Li2SiO3 (Aem2) by r2SCAN -> volume per atom 10.0 Å^3/atom; vs experimental value: Li2SiO3 (Cmc21): volume = 9.84 Å³/atom (diffraction)
marcasite-type MnSb2 by PBE -> volume per atom 22.2 Å^3/atom
Fr5Co2O7 (francium cobalt oxide) (Fmm2) by r2SCAN+U -> volume per atom 25.9 Å^3/atom
Fe2P-type Pd2Ge by PBE -> volume per atom 15.4 Å^3/atom
NiAsP (Cc) by r2SCAN -> volume per atom 16.2 Å^3/atom
AgIrF7 (Imma) by PBE -> volume per atom 19.7 Å^3/atom; vs experimental value: AgIrF7 (Pnma): volume = 15.35 Å³/atom (diffraction)
Rb2CuBeBr6 (rubidium copper beryllium bromide) (P2_1/m) by r2SCAN+rVV10 -> volume per atom 30.7 Å^3/atom
V3F8 (C2/m) by r2SCANh -> volume per atom 12.7 Å^3/atom
L21 Co2NbGa by PBE -> volume per atom 13.2 Å^3/atom; vs experimental value: volume = 13.17 Å³/atom (diffraction)
Li5Ti3O8 (lithium titanium oxide) (F222) by r2SCAN+U -> volume per atom 8.9 Å^3/atom
Ra7SrO8 (radium strontium oxide) (P4/mmm) by r2SCAN+rVV10 -> volume per atom 22.4 Å^3/atom
SrLaV2O6 (strontium lanthanum vanadium oxide) (P1) by r2SCAN+U -> volume per atom 11.7 Å^3/atom